First-principles data

formula & symmetry & system & functional & remark & result & experiment \\
\hline
Sc3Y2Al3N8 & Cm & (010) in-plane biaxial strain of -0.8% & DFT (PBE) & - & mean electron mass 0.43 electron masses & - \\
cubic diamond (carbon) & - & - & DFT (PBE) & - & static permittivity 5.9 & static permittivity = 5.5 (diamond, undoped) \\
Sc3B5As8 & Pm & - & revTPSS & - & density of states within about 0.4 eV of the Fermi level 0.250 states/eV per atom & - \\
CsKCoF4 & P1 & - & PBE+U & - & volume 18.2 Å³ per atom & - \\
ZnAl & R-3m & lattice fixed to that of CdAl & DFT (PBE) & without LO-TO splitting & top optical phonon 95 cm⁻¹ & - \\
Ba2SrTi3O9 & Amm2 & - & DFT (r2SCAN) & - & lattice constant a 3.955 Å; lattice constant b 16.92 Å; lattice constant c 5.663 Å; density 5.694 g/cm³; mean distance to the nearest neighbour 2.075 Å & - \\
PtNi2 & I4/mmm & - & rev-vdW-DF2 & - & net moment 0.52 μB per atom & - \\
zinc blende copper monobromide & - & initial structure: zinc blende & PET-MAD-S 1.6+D3(BJ) (machine-learned potential) & - & volume 22.1 Å³ per atom & volume = 23.09 Å³/atom (diffraction) \\